Calculated properties

Task: estimate the r2SCAN meta-GGA result for Pb4MnTi3O12 in I4mm.
Answer: K0 88 GPa

Q: What does r2SCAN+rVV10 give for Cs2In2O3 in Pnc2?
A: The dn_avg/dP is -3.59 10⁻³ per GPa, the stress-optical constant C_max is 26.8 per TPa, the maximum acousto-optical figure of merit n⁶p²/(ρv³) for longitudinal sound waves is 29.33 10⁻¹⁵ s³/kg and the maximum Brillouin figure of merit n⁷p²/(ρv) is 81.2 10⁻⁹ m² s/kg.

Q: What does r2SCAN meta-GGA give for α-iron(III) oxide in R-3c?
A: The atomic volume is 10.0 A^3/atom.
When it is measured, the volume is 10.06 Å³/atom (diffraction).

Q: What does r2SCAN's bands fitted to HSE06's (with spin-orbit coupling) give for Ag2InAlTe4 in I-4 (temperature: 600, bands: hse06, carriers: holes, doping: 19)?
A: The bandgap of the input band structure (HSE06 with SOC) is 1.28 eV.

Q: What does r2SCAN's bands fitted to HSE06's (with spin-orbit coupling) give for BaCu2O2 in I41/amd (temperature: 900, bands: hse06, carriers: electrons, doping: 19)?
A: The bandgap of the input band structure (HSE06 with SOC) is 2.70 eV.

Task: estimate the G0W0 from r2SCAN result for Zr3O2 in R-3c.
Answer: quasiparticle band narrowing at the Fermi energy (G₀W₀ on top of r²SCAN) 0.00 %, G0W0 occupied bandwidth (r2SCAN starting point) 3.82 eV and G_0W_0(r²SCAN) QP spectral weight Z at the Fermi energy 0.70

Task: estimate the r2SCAN+rVV10 result for the (11-2) surface of ScAlBr4Cl2 in C2.
Answer: surface energy σ 0.21 J/m^2

Task: estimate the r2SCAN+rVV10 result for NdScTe6 in Pmmn.
Answer: density 6.66 g/cm3, formation energy ΔEcp relative to the most competing phases 43 meV/atom and DOS at EF 0.25 per eV per atom

Task: estimate the r2SCAN+rVV10 result for the (110) surface of LiGeNbO5 in P2_1/c.
Answer: ionisation energy 7.23 eV

Q: What does r2SCAN+rVV10 give for HfNb2Bi in P4_2/mmc?
A: The atomic volume is 20.0 A^3/atom.

Q: What does r2SCAN meta-GGA give for the (110) surface of ScHf2ZrN4 in P4/mmm?
A: The surface energy σ is 1.61 J/m^2.

Task: estimate the r2SCAN+rVV10 result for trifluorosulfonium tetrafluoroborate in F23.
Answer: density 1.65 g/cm3, formation energy ΔEcp relative to the most competing phases 56 meV/atom and cohesion energy 4.02 eV per atom

Task: estimate the r2SCAN meta-GGA result for Lu2Ta3N4 in I4/mmm.
Answer: elastic shear modulus 118 GPa and Young's modulus (Y) 305 GPa

Q: What does Boltzmann equation in r2SCAN give for Be2GeO4 in Pnnm?
A: The off-diagonal share of the lattice thermal conductivity at 300 K from r2SCAN Boltzmann transport is 2.32 %, the max-to-min anisotropy ratio of the phonon thermal conductivity at 300 K from r²SCAN BTE calculations is 2.80, the lowest directional κL at 300 K (r2SCAN, phonon BTE) is 14.41 W m⁻¹ K⁻¹, the mean phonon Γ/ω at 300 K (r2SCAN BTE) is 1.67 % and the r2SCAN BTE lattice thermal conductivity at 300 K, averaged over x, y and z is 23.89 W m⁻¹ K⁻¹.

Q: What does r2SCAN meta-GGA give for Dy2Pt2Pb in P4/mbm?
A: The formation energy ΔEcp relative to the most competing phases is -23 meV/atom and the DOS at EF is 0.43 per eV per atom.

Task: estimate the r2SCAN+rVV10 result for Hg2AsF6 in P321.
Answer: calculated electronic band gap 1.89 eV

Task: estimate the r2SCAN meta-GGA result for Zr2TiN4 in Fd-3m.
Answer: E_f -1.63 eV per atom

Task: estimate the HSE06 hybrid DFT result for BiAl4Sn3P4S20Br in P1.
Answer: calculated Eg (direct) 2.07 eV

Task: estimate the r2SCAN meta-GGA result for Cu2CdSiSe4 in Pmn21.
Answer: magnetic moment per atom 0.00 μB per atom

Q: What does r2SCAN+rVV10 give for Ag2Pb2Te2S in R-3m?
A: The calculated electronic band gap is 0.75 eV.

Task: estimate the r2SCAN+rVV10 result for chalcopyrite zinc germanium nitride.
Answer: atomic volume 11.2 A^3/atom
In experiments on ZnGeN2 (Pna21), the volume is 11.40 Å³/atom (diffraction).

Q: What does r2SCAN meta-GGA give for MoPt2-type WPt2?
A: The magnetic moment per atom is 0.00 μB per atom.

Task: estimate the r2SCAN meta-GGA result for the (100) surface of thorium(IV) phosphide in I-43d (remark: may be polar).
Answer: surface energy σ 1.29 J/m^2

Task: estimate the Boltzmann equation in r2SCAN+U result for LiMgVO4 in Imma (temperature: 300).
Answer: average lattice thermal conductivity at 300 K (r2SCAN+U) 5.50 W m⁻¹ K⁻¹, lowest directional κL at 300 K (r2SCAN+U, phonon BTE) 4.16 W m⁻¹ K⁻¹, lattice thermal conductivity anisotropy κ_max/κ_min at 300 K (r2SCAN+U, BTE) 1.64, mean fractional linewidth ⟨Γ/ω⟩ at T = 300 K from the r2SCAN+U phonon Boltzmann equation 3.40 % and relative contribution of phonon coherences to the lattice thermal conductivity at 300 K (BTE, r2SCAN+U) 12.00 %